First-principles data

Task: estimate the derived from a Pourbaix diagram (r2SCAN, with tabulated energies of ions and oxides) result for tetragonal Ni5SbS2 [I4/mmm].
Answer: largest thermodynamic driving force for aqueous decomposition at pH 14 over the −0.2 to 0.2 V potential window, normalized per Ni atom 0.32 eV

Task: estimate the derived from a Pourbaix diagram (r2SCAN, with tabulated energies of ions and oxides) result for tetragonal Ni2TlTe2 [I4/mmm].
Answer: largest thermodynamic driving force for aqueous decomposition at pH 14 over the −0.2 to 0.2 V potential window, normalized per Ni atom 0.21 eV